Computed values

We ran PBE on nickel and found that its second-order elastic constant C<sub>12</sub> is 162.2 GPa, its second-order elastic constant C<sub>44</sub> is 134.1 GPa, its maximum local spin moment is 0.675 μ_B, its Poisson's ratio (Hill) is 0.293, its longitudinal wave speed c<sub>L</sub> in a polycrystal is 6.096 km s⁻¹ and its speed of sound (shear waves, polycrystal) is 3.301 km s⁻¹. Measurements on Ni (Fm-3m) find a C12 of 147.3 GPa (single crystal, 293 K, adiabatic), a C44 of 124.7 GPa (single crystal, 293 K, adiabatic), an ordered moment of 0.62 μB (for Ni, neutron scattering), a Poisson's ratio of 0.31 (293 K), a longitudinal speed of sound of 5777 m/s (fcc, polycrystal) and a transverse speed of sound of 3 km/s (isotropic). We ran PBEsol on anti-K2NiF4-type Ca<sub>4</sub>Sb<sub>2</sub>O (under biaxial strain of +1.6% in the (001) plane, other dimensions fixed) (remark: doubtful) and found that its ε<sub>∞</sub> (isotropic average) is 9.769 and its zero-frequency electronic refractive index (directional average) is 3.126. When L10 PdZn is calculated with PET-OMat-S (machine-learned potential), the volume per atom is 14 Å3/atom. In the lab, it shows a volume of 14.06 Å³/atom (diffraction). We ran PBEsol on SnSi<sub>5</sub>C<sub>6</sub> (Pm) (-1.5% (001) biaxial strain) and found that its volume per atom is 11 Å3/atom. When In<sub>2</sub>NSb (P3m1) is calculated with PBEsol, the volume per atom is 22 Å3/atom. We ran PET-OMAD-S (machine-learned potential) on hcp tantalum metal (P6<sub>3</sub>/mmc) and found that its E − E<sub>bcc</sub> is 269.2 meV atom⁻¹. We ran PBE on Nb<sub>3</sub>VCN<sub>3</sub> (Pmm2) and found that its cell parameter a is 3.085 Å, its cell length b is 4.374 Å, its cell parameter along the c axis is 6.209 Å, its D<sub>calc</sub> is 7.603 g cm⁻³, its mean distance to the closest neighbouring atom is 2.136 Å and its distance from niobium to the closest atom in its first coordination shell is 2.149 Å. We ran PBEsol on Mo6RhPt (P4/mmm) and found that its density of states within about 0.2 eV of the Fermi energy is 0.938 states/eV per atom.